Calculated properties

formula, space group, case, theory, result, observed
Mg2V2O7, "P-1, No. 2", -, DFT-HSE06, average volume per atom 12.2 Å³ per atom, volume 12.13 Å³/atom (diffraction)
NaGeBi, P63mc, -, GAM, formation enthalpy 0.00 eV per atom, -
Ga2Sc3N5, C2/m, +1% biaxial strain in the (010) plane, PET-OMat-S (machine-learned potential), average volume per atom 11.1 Å³ per atom, -
C10H10Br4N2Pt, "C2/m, No. 12", -, HISS, computed band gap 2.27 eV, -